Computed values

α-quartz BeF$_{2}$, point defect S$_{F}$, 1/18 substitution by HSE06@PBE -> calculated widest gap in the density of states around E$_{F}$ 4.289 eV, calculated gap between the highest occupied and lowest unoccupied levels 2.613 eV, net μ$_{spin}$ per cell 1 Bohr magnetons, highest spin moment of any atom 0.477 Bohr magnetons
YSc2InN4 (I-4m2), Se substituting for N (next to 1 In, 3 Sc and 2 Y), 1 in 16 by AM05 -> calculated widest gap in the density of states around E$_{F}$ 0.557 eV, calculated gap between the highest occupied and lowest unoccupied levels 0.000 eV
GaInO$_{3}$ (#194), point defect Ge$_{Ga}$, Ge doping level: 16.7% by PBEsol -> calculated widest gap in the density of states around E$_{F}$ 0.863 eV, calculated gap between the highest occupied and lowest unoccupied levels 0.000 eV [lab value: undoped GaInO3 (β-Ga2O3 type, C2/m): band gap 3.3 eV (approximate)]
Ge$_{2}$MgO$_{6}$Zn (#146) by PBE -> calculated widest gap in the density of states around E$_{F}$ 2.749 eV, calculated gap between the highest occupied and lowest unoccupied levels 2.749 eV
Sc2GaAlO6 (R3) by HSE03 -> calculated widest gap in the density of states around E$_{F}$ 5.992 eV, calculated gap between the highest occupied and lowest unoccupied levels 5.992 eV
rock-salt CaTe (#225) by HSE06@PBE -> calculated widest gap in the density of states around E$_{F}$ 2.472 eV, calculated gap between the highest occupied and lowest unoccupied levels 2.472 eV [lab value: optical gap 4.1 eV]
calcite-type BGaO$_{3}$, point defect Sn$_{Ga}$, 1/8 substitution by rVV10 -> calculated widest gap in the density of states around E$_{F}$ 2.788 eV, calculated gap between the highest occupied and lowest unoccupied levels 0.000 eV
LuO$_{7}$ScSi$_{2}$ (#5) by r²SCAN+rVV10 -> calculated widest gap in the density of states around E$_{F}$ 5.314 eV, calculated gap between the highest occupied and lowest unoccupied levels 5.314 eV
B$_{3}$N$_{2}$P (#8), point defect Vac$_{P}^{×}$ (site 2 of 2), simulation box of 36 atoms by PBE0@PBE -> calculated widest gap in the density of states around E$_{F}$ 1.504 eV, calculated gap between the highest occupied and lowest unoccupied levels 1.504 eV, net μ$_{spin}$ per cell 1 Bohr magnetons, highest spin moment of any atom 0.070 Bohr magnetons
O$_{6}$SiSnZn$_{2}$ (#146) by r²SCAN -> calculated widest gap in the density of states around E$_{F}$ 3.136 eV, calculated gap between the highest occupied and lowest unoccupied levels 3.136 eV
Al$_{5}$InN$_{6}$ (#8), point defect Vac$_{N}^{×}$ (site 3 of 6), simulation box of 36 atoms by BLYP -> calculated widest gap in the density of states around E$_{F}$ 2.314 eV, calculated gap between the highest occupied and lowest unoccupied levels 0.000 eV
GeO$_{4}$Si (#5), point defect Al$_{Si}$, Al doping level: 12.5% by PBE0 -> calculated widest gap in the density of states around E$_{F}$ 4.923 eV, calculated gap between the highest occupied and lowest unoccupied levels 1.444 eV, net μ$_{spin}$ per cell 1 Bohr magnetons, highest spin moment of any atom 0.314 Bohr magnetons
S$_{2}$SeZn$_{3}$ (#4), point defect P$_{S}$ (site 1 of 2), 1/8 substitution by PBEsol -> calculated widest gap in the density of states around E$_{F}$ 1.427 eV, calculated gap between the highest occupied and lowest unoccupied levels 0.000 eV
INa (#225) by LDA -> calculated widest gap in the density of states around E$_{F}$ 3.654 eV, calculated gap between the highest occupied and lowest unoccupied levels 3.654 eV [lab value: band gap 5.9 eV (300 K, Tl-activated scintillator)]
HfO$_{4}$Zr (#115), point defect Vac$_{Zr}^{×}$, simulation box of 24 atoms by PBEsol -> calculated widest gap in the density of states around E$_{F}$ 3.198 eV, calculated gap between the highest occupied and lowest unoccupied levels 0.036 eV
CGe$_{2}$Si$_{5}$ (#82), point defect Ge$_{Si}^{×}$ (next to 1 C), simulation box of 32 atoms by r²SCAN -> calculated widest gap in the density of states around E$_{F}$ 0.462 eV, calculated gap between the highest occupied and lowest unoccupied levels 0.462 eV
Cd$_{3}$S$_{2}$Se$_{2}$Zn (#160), point defect Zn$_{Cd}^{×}$ (site 1 of 3), simulation box of 32 atoms by PBE -> calculated widest gap in the density of states around E$_{F}$ 0.785 eV, calculated gap between the highest occupied and lowest unoccupied levels 0.785 eV
Ge5Si (P21), neutral Ge-on-Si antisite, 24-atom cell by HSE03 -> calculated widest gap in the density of states around E$_{F}$ 0.772 eV, calculated gap between the highest occupied and lowest unoccupied levels 0.772 eV
HfO$_{8}$Ti$_{2}$Zr (#8), point defect Pd$_{Ti}$ (6-fold site), Pd doping level: 25% by RPBE -> calculated widest gap in the density of states around E$_{F}$ 1.543 eV, calculated gap between the highest occupied and lowest unoccupied levels 1.543 eV
Hg$_{2}$Te$_{3}$Zn (#5), point defect Vac$_{Hg}^{×}$, -2% biaxial strain in the (100) plane of the ordered structure, 24-atom supercell by PBE -> calculated widest gap in the density of states around E$_{F}$ 0.386 eV, calculated gap between the highest occupied and lowest unoccupied levels 0.000 eV
Mo$_{2}$S$_{2}$Se$_{4}$W, point defect Vac$_{Mo}^{×}$ (next to 4 S and 2 Se) in a sheet, simulation box of 27 atoms by LDA (remark: doubtful: the moment doesn't fit the electron count, so bands are partly filled on this k-mesh) -> calculated widest gap in the density of states around E$_{F}$ 0.483 eV, calculated gap between the highest occupied and lowest unoccupied levels 0.000 eV
Ba$_{2}$ClP (#166), point defect O$_{Cl}$, O doping level: 25% by r²SCAN -> calculated widest gap in the density of states around E$_{F}$ 1.165 eV, calculated gap between the highest occupied and lowest unoccupied levels 0.000 eV
MgO$_{2}$Zn (#166), point defect Ga$_{Zn}$, 1/7 substitution by vdW-DF-cx -> calculated widest gap in the density of states around E$_{F}$ 2.220 eV, calculated gap between the highest occupied and lowest unoccupied levels 0.000 eV [lab value: Mg0.5Zn0.5O (alloy): band gap 4.5 eV (film, metastable solid solution)]
Se$_{7}$TeW$_{4}$ (#8), point defect Vac$_{Se}^{×}$ (site 3 of 7), simulation box of 24 atoms by PBEsol -> calculated widest gap in the density of states around E$_{F}$ 0.419 eV, calculated gap between the highest occupied and lowest unoccupied levels 0.419 eV
AlInP$_{2}$ (#26), point defect Vac$_{Al}^{×}$, simulation box of 32 atoms by PBEsol -> calculated widest gap in the density of states around E$_{F}$ 1.172 eV, calculated gap between the highest occupied and lowest unoccupied levels 0.000 eV [lab value: Al0.5In0.5P (alloy, F-43m): smallest direct gap 2.69 eV (film, 5 K)]
MnNaO$_{2}$ (#2) by HSEsol -> calculated widest gap in the density of states around E$_{F}$ 3.761 eV, calculated gap between the highest occupied and lowest unoccupied levels 3.761 eV, highest spin moment of any atom 3.705 Bohr magnetons [lab value: ordered moment 2.92 μB (for Mn, neutron powder diffraction)]
H$_{2}$Mg$_{2}$O$_{3}$ (#164), point defect Vac$_{H}^{×}$, simulation box of 28 atoms by HSE06+D3(BJ) -> calculated widest gap in the density of states around E$_{F}$ 3.969 eV, calculated gap between the highest occupied and lowest unoccupied levels 1.934 eV, net μ$_{spin}$ per cell 1 Bohr magnetons, highest spin moment of any atom 0.676 Bohr magnetons
Ge$_{3}$N$_{8}$Si$_{3}$ (#9), point defect In$_{Ge}$ (site 2 of 3), 1/6 substitution by PBE (remark: doubtful: the moment doesn't fit the electron count, so bands are partly filled on this k-mesh) -> calculated widest gap in the density of states around E$_{F}$ 2.676 eV, calculated gap between the highest occupied and lowest unoccupied levels 0.000 eV
CrF3 (R-3c), Co substituting for Cr, 1 in 8 by PW91 (remark: doubtful: the moment doesn't fit the electron count, so bands are partly filled on this k-mesh) -> calculated widest gap in the density of states around E$_{F}$ 0.703 eV, calculated gap between the highest occupied and lowest unoccupied levels 0.000 eV
Al$_{3}$GaO$_{6}$ (#8), point defect H$_{O}$ (site 3 of 6), 1/24 substitution by PBEsol -> calculated widest gap in the density of states around E$_{F}$ 3.899 eV, calculated gap between the highest occupied and lowest unoccupied levels 0.000 eV [lab value: Al3GaO6 (alloy, R-3c): band gap 7.88 eV (film, XPS energy-loss onset)]
CoF$_{4}$Mn (#35), point defect Mn$_{Co}^{×}$, simulation box of 24 atoms by PBE+U (remark: doubtful) -> calculated widest gap in the density of states around E$_{F}$ 2.691 eV
Ge$_{2}$Sb$_{4}$Se$_{3}$Te$_{5}$, point defect Vac$_{Sb}^{×}$ (site 2 of 4) in a sheet, simulation box of 28 atoms by SCAN -> calculated widest gap in the density of states around E$_{F}$ 0.586 eV, calculated gap between the highest occupied and lowest unoccupied levels 0.000 eV